orthorhombic KLiTa₂S₆ (space group Cmmm, #65) | MACE-MPA-0 (machine-learned potential) | lowest ω_opt(Γ) (< 0 if imaginary) -240.2 1/cm
AgNiRhF6 (space group P42nm) | PBE+U | largest local magnetic moment (spin contribution) 1.850 μB
trigonal CaMn₂Sb₂ (space group P-3m1, #164), -0.8% (0001) biaxial strain | DFT-r2SCAN | net magnetic moment μ 0.0 μB/atom
trigonal Ta₂Nb₃VN₆ (space group P3m1, #156) | rSCAN | average volume per atom 10 Å³/atom
YCl₃, nanosheet | DFT-HSE06 | E_vac − E_VBM 9.4 eV
orthorhombic AgCuHgI₄ (space group P222, #16), +2% equibiaxial strain in (001), other strain components zero | GFN1-xTB (tight binding) | strain energy per atom 3.771 meV atom⁻¹ | mean biaxial stress (tension positive) 0.798 GPa
tetragonal InLiO (space group P-42m, #111) | MACE-MPA-0 (machine-learned potential) | lowest ω_opt(Γ) (< 0 if imaginary) -218.9 1/cm
tetragonal RbNaMgF₄ (space group P4/mmm, #123) | SevenNet-0 (machine-learned potential) (remark: without LO-TO splitting) | highest optical phonon frequency at Γ 486 1/cm
monoclinic Ti₃TaNb₂C₆ (space group P2/m, #10), applied [100]–[001] shear of +3% | PET-OMat-S (machine-learned potential) | strain energy per atom 5.812 meV atom⁻¹ | τ_shear 5.710 GPa
rhombohedral ZnSnN₂ (space group R3m, #160), +2% (0001) biaxial strain | DFT (LDA) | average volume per atom 13 Å³/atom
monoclinic GeO₂ (space group Cc, #9), +1.5% (001) biaxial strain | DFT-PBE | calculated direct band gap 3.299 eV [measured: unstrained GeO2 (rutile, P42/mnm): optical gap 5.35 eV (direct-allowed transition)]
GeSe, nanosheet, +0.75% uniaxial strain along the shortest lattice vector | DFT-PBEsol | CBM depth below vacuum 3.5 eV
cubic BaCaSn₂O₆ (space group Fm-3m, #225) | rigid-ion Morse (force field) | shear modulus (VRH average) 93.44 GPa | Young's modulus (Voigt–Reuss–Hill average) 233.6 GPa | elastic tensor component C11 286.9 GPa | elastic tensor component C12 90.37 GPa | elastic tensor component C44 90.36 GPa | ν_VRH 0.250
orthorhombic SnGa (space group Aem2, #39) | DFT-r2SCAN | calculated bandgap energy 0.0 eV
trigonal Ga₄TeSeS₂ (space group P3m1, #156) | PBE+D3(BJ) | density ρ 4.685 g cm⁻³ | average nearest-neighbor distance ⟨dNN⟩ 2.450 Å | length of lattice vector a 3.778 Å | c lattice constant 31.52 Å | ⟨dNN⟩ (Ga site, 4-fold coordination) 2.468 Å
beta-Sn, +2% equibiaxial strain in (001), other strain components zero | DFT-PBE | calculated bandgap energy 0.0 eV [measured: unstrained Sn (I41/amd): band gap 0 eV (a metal, no gap)]